Calculated properties

Q: What does SevenNet-0 (machine-learned potential) give for Cu5AgSe (P4/mmm)?
A: The volume per atom is 14.6 Å3/atom.

Task: estimate the DFT (PBEsol) result for PbSi4 (Imm2, orthorhombic).
Answer: volume per atom 23.2 Å3/atom

Q: What does r2SCAN meta-GGA give for LaLuCu2O6 (R32) (at 12 GPa)?
A: The volume per atom is 10.4 Å3/atom.

Q: What does DFT-LDA give for Mg5RhZn (P4/mmm)?
A: The volume per atom is 18.6 Å3/atom.

Task: estimate the DFT (PBEsol) result for Ag6Pd (R-3m, rhombohedral) (at 10 GPa).
Answer: volume per atom 15.3 Å3/atom

Task: estimate the rev-vdW-DF2 result for Lu2CCl2 (R-3m).
Answer: volume per atom 20.1 Å3/atom

Task: estimate the r2SCAN meta-GGA result for CSi3Sn6 (I-4m2, tetragonal) (at 1 GPa).
Answer: volume per atom 25.7 Å3/atom

Task: estimate the MACE-MPA-0+D3(BJ) (machine-learned potential) result for CKN (R3m, rhombohedral) (at 5 GPa).
Answer: volume per atom 16.4 Å3/atom

Q: What does AM05 give for B11 AuTi (-3% biaxial strain in the (110) plane)?
A: The volume per atom is 15.7 Å3/atom.
Measurements on unstrained AuTi (Pm-3m) find a volume of 17.23 Å³/atom (diffraction).

Q: What does PET-OMat-S (machine-learned potential) give for TiNi6Pb (P4/mmm)?
A: The volume per atom is 12.7 Å3/atom.

Q: What does MACE-MPA-0 (machine-learned potential) give for Al2Ti5V (R-3m, rhombohedral)?
A: The volume per atom is 15.7 Å3/atom.

Q: What does HSE06 hybrid DFT give for As2Ba3BiNa3 (P-62m, hexagonal)?
A: The volume per atom is 32.2 Å3/atom.

Q: What does DFT (PBEsol) give for O12Pb2Y5 (C2/m, monoclinic)?
A: The volume per atom is 14.0 Å3/atom.

Q: What does DFT (PBEsol) give for HfP2Ti3 (I4mm, tetragonal)?
A: The volume per atom is 15.0 Å3/atom.

Task: estimate the MACE-MPA-0 (machine-learned potential) result for GeIn4Ti5 (P4/mmm, tetragonal).
Answer: volume per atom 18.4 Å3/atom

Task: estimate the DFT (PBEsol) result for AsFeMn2 (F-43m, cubic) (+1% biaxial strain in the (110) plane).
Answer: volume per atom 11.3 Å3/atom

Q: What does DFT (PBEsol) give for NTa2 (P-31m, trigonal) (-1.2% uniaxial strain along [1-100])?
A: The volume per atom is 13.0 Å3/atom.

Q: What does PET-OMat-S (machine-learned potential) give for Nb2Rh3 (I4/mmm, tetragonal)?
A: The volume per atom is 16.1 Å3/atom.

Q: What does r2SCAN+D3(BJ) give for SnPt4S4Se6 (P3m1)?
A: The volume per atom is 21.0 Å3/atom.

Q: What does DFT (PBEsol) give for RhSn (C2/m)?
A: The volume per atom is 17.0 Å3/atom.
As measured, RhSn (P213) has a volume of 16.90 Å³/atom (diffraction).

Task: estimate the HSE06 hybrid DFT result for AlCu4Li (C2/m, monoclinic).
Answer: volume per atom 12.5 Å3/atom

Task: estimate the PET-OMAD-S (machine-learned potential) result for Cd3MgSe3Te (Pmm2, orthorhombic) (+0.5% biaxial strain in the (001) plane).
Answer: volume per atom 23.3 Å3/atom

Q: What does PET-MAD-S 1.6 (machine-learned potential) give for AsPSn2 (Amm2, orthorhombic)?
A: The volume per atom is 23.6 Å3/atom.

Q: What does HSE06 hybrid DFT give for CoFe3Ni7Pt (Pmmm, orthorhombic)?
A: The volume per atom is 11.7 Å3/atom.